Simulation summary

With HSE06+D3, we obtain for Al2SeS2 [I41md] an atomic volume of 23.1 Å³ per atom. Calculations on AlTi2B2 [Cmmm] with r2SCAN yield an atomic volume of 11.3 Å³ per atom. Calculations on AlICl4 [C2] with rev-vdW-DF2 yield an atomic volume of 31.2 Å³ per atom. With r2SCAN, we obtain for Li2NaBr3 [P-3m1] an atomic volume of 22.5 Å³ per atom. With r²SCAN+rVV10, we obtain for CsBaAs [F-43m] an atomic volume of 43.7 Å³ per atom. Calculations on iron arsenic sulfide [P21212] with r2SCAN yield an atomic volume of 14.3 Å³ per atom. Experimentally, FeAsS (P-1) has a volume of 14.54 Å³/atom (diffraction). With r2SCAN, we obtain for TiLuN2 [R-3m] an atomic volume of 11.2 Å³ per atom. Calculations on BaGaO4B [P-6] with r2SCAN yield an atomic volume of 12.9 Å³ per atom. Calculations on SnCs4SiP4 [P-42m] with r²SCAN+rVV10 yield an atomic volume of 34.7 Å³ per atom. Calculations on Pd3Si [I4/mcm] with r2SCAN yield an atomic volume of 14.3 Å³ per atom. With r2SCAN, we obtain for GaZr [I41/amd] an atomic volume of 19.2 Å³ per atom. Experimentally, GaZr (I41/amd) has a volume of 19.20 Å³/atom (diffraction). With r²SCAN+rVV10, we obtain for CsRh2Si2 [I4/mmm] an atomic volume of 23.8 Å³ per atom. Calculations on Ru2BaB2 [I4/mmm] with r2SCAN yield an atomic volume of 18.1 Å³ per atom. With r²SCAN+rVV10, we obtain for wolframite-type gallium niobate an atomic volume of 10.5 Å³ per atom. As measured, GaNbO4 (C2) has a volume of 12.59 Å³/atom (diffraction). Calculations on CuRbSe [P4/nmm] with r²SCAN+rVV10 yield an atomic volume of 24.1 Å³ per atom. Calculations on Rb2SbClF4 [Cmcm] with r2SCAN yield an atomic volume of 20.8 Å³ per atom. Calculations on CuBaSbSe3 [Cmcm] with HSE06 yield an atomic volume of 26.0 Å³ per atom. Calculations on Ba2As [R-3m] with r²SCAN+rVV10 yield an atomic volume of 52.5 Å³ per atom. Experiment gives Ba2As (I4/mmm) a volume of 38.07 Å³/atom (diffraction). With r²SCAN+rVV10, we obtain for gallium(III) sulfide [Cm] (spin-unpolarized) an atomic volume of 19.2 Å³ per atom. When Ga2S3 (Cc) is measured, the volume is 21.34 Å³/atom (294 K, diffraction). Calculations on Sn2Cs3Sb2Br [I4cm] with r²SCAN+rVV10 yield an atomic volume of 44.4 Å³ per atom. Calculations on Al7Pd3 [Im-3m] with r2SCAN yield an atomic volume of 16.6 Å³ per atom. Calculations on CaZnAsF [P4/nmm] with r²SCAN+rVV10 yield an atomic volume of 17.1 Å³ per atom. Calculations on LiMo2Al5 [P4/mmm] with r2SCAN yield an atomic volume of 14.6 Å³ per atom. With r²SCAN+rVV10, we obtain for lead iodide [P-62m] an atomic volume of 35.9 Å³ per atom. Experiment gives PbI2 (R-3m) a volume of 41.84 Å³/atom (diffraction). Calculations on A15 Nb3Si [Pm-3n] with r2SCAN yield an atomic volume of 16.5 Å³ per atom. In experiments on Nb3Si (Pm-3m), the volume is 18.79 Å³/atom (diffraction). With r2SCAN, we obtain for LiSn2 [Cmce] (no spin) an atomic volume of 22.7 Å³ per atom. With r²SCAN+rVV10, we obtain for Al2Mg2Se5 [P-3m1] an atomic volume of 23.1 Å³ per atom. Calculations on NaVO3 [R-3] with PBEsol yield an atomic volume of 11.3 Å³ per atom. Experimentally, NaVO3 (Cc) has a volume of 13.74 Å³/atom (diffraction). With vdW-DF3-opt2, we obtain for AgHg2NbF6 [P-31m] an atomic volume of 16.2 Å³ per atom. With r²SCAN+rVV10, we obtain for Cu3Te2Se [Pmmn] an atomic volume of 21.2 Å³ per atom. Calculations on NaCoF3 [Pnma] with r²SCAN+U yield an atomic volume of 11.7 Å³ per atom. As measured, it has a volume of 11.83 Å³/atom (293 K, diffraction). Calculations on Ge2(SH)2S3 [P-1] with r²SCAN+rVV10 yield an atomic volume of 20.9 Å³ per atom.